Simulation summary

Task: estimate the DFT-r2SCAN result for the Lu-Ir-Pt compound Lu$_{2}$IrPt (space group No. 225).
Answer: volume per atom 19 Å³/atom

Task: estimate the r2SCAN+rVV10 result for Be(N3)Br (space group P2/c).
Answer: volume per atom 16 Å³/atom

Q: What does r2SCAN+rVV10 give for the tin tungsten oxide Sn$_{2}$WO$_{6}$ (space group No. 143)?
A: The volume per atom is 14 Å³/atom.

Q: What does DFT-r2SCAN give for sodium metavanadate (space group No. 6)?
A: The volume per atom is 12 Å³/atom.
In experiments on NaVO3 (Cc), the volume is 13.74 Å³/atom (diffraction).

Task: estimate the r2SCAN+D4 result for zirconium trichloride (space group No. 167).
Answer: volume per atom 28 Å³/atom
In experiments on ZrCl3 (C2/m), the volume is 40.84 Å³/atom (diffraction).

Task: estimate the DFT-r2SCAN result for Na$_{2}$CaB$_{2}$O$_{5}$ (space group No. 5).
Answer: volume per atom 13 Å³/atom

Task: estimate the rev-vdW-DF2 result for PbHgI4 (space group C2/m).
Answer: volume per atom 40 Å³/atom

Task: estimate the DFT-r2SCAN result for ScIn(BO$_{3}$)$_{2}$ (space group No. 148).
Answer: volume per atom 10 Å³/atom

Q: What does r2SCAN+rVV10 give for the calcium beryllium phosphide CaBe$_{2}$P$_{2}$ (space group No. 164)?
A: The volume per atom is 16 Å³/atom.

Q: What does DFT-r2SCAN give for calcium bismuthide (space group No. 164)?
A: The volume per atom is 36 Å³/atom.

Q: What does r2SCAN+rVV10 give for Ti$_{2}$O$_{3}$F (space group No. 123)?
A: The volume per atom is 10 Å³/atom.

Task: estimate the r2SCAN+D4 result for Zn$_{2}$SeCl$_{2}$ (space group No. 119).
Answer: volume per atom 24 Å³/atom

Q: What does DFT-r2SCAN give for the sodium copper phosphide Na$_{2}$CuP (space group No. 63)?
A: The volume per atom is 19 Å³/atom.
Measurements on it find a volume of 20.05 Å³/atom (diffraction).

Task: estimate the DFT-r2SCAN result for calcium bromide chloride (space group No. 29).
Answer: volume per atom 28 Å³/atom

Q: What does r2SCAN+U give for the indium chromium oxide In$_{3}$Cr$_{5}$O$_{12}$ (space group No. 146)?
A: The volume per atom is 11 Å³/atom.

Task: estimate the DFT-r2SCAN result for the magnesium platinum antimonide Mg$_{3}$Pt$_{4}$Sb$_{4}$ (space group No. 215).
Answer: volume per atom 22 Å³/atom